* DyNiAl2 (Cmcm): r2SCAN incompressibility 99 GPa
* TaVCr (Imma, no. 74): r2SCAN incompressibility 235 GPa
* MnB (I41/amd): r2SCAN incompressibility 250 GPa
* LiTa6C6F2 (P-4m2): PBEsol incompressibility 214 GPa
* YZr4N2 (R-3m, no. 166): r2SCAN incompressibility 129 GPa
* HfZr2O3 (P-62c, no. 190): r2SCAN incompressibility 217 GPa
* TaIr6Ga (Fm-3m, no. 225): r2SCAN incompressibility 325 GPa
* Ta4Ga2N (P4/mmm): r2SCAN incompressibility 201 GPa
* CoNi2Be3 (P4/mmm, no. 123): r2SCAN incompressibility 204 GPa
* CaCdHf2O6 (Pmc21): r2SCAN incompressibility 179 GPa
* DyScP2 (R-3m, no. 166): r2SCAN incompressibility 97 GPa
* Ni3Sn-type Ni3In: r2SCAN incompressibility 167 GPa
* ErZrIr6 (P4/mmm): r2SCAN incompressibility 260 GPa
* Te2SeO7 (Pmn21, no. 31): r2SCAN+rVV10 incompressibility 35 GPa
* NbN (P-6m2): r2SCAN incompressibility 333 GPa [observed: NbN (hexagonal epsilon-NbN, P63/mmc): bulk modulus 373.3 GPa (ceramic, 300 K, ultrasonic interferometry)]
* BiMg9In15Sn7N32 (Cm, no. 8): r2SCAN incompressibility 134 GPa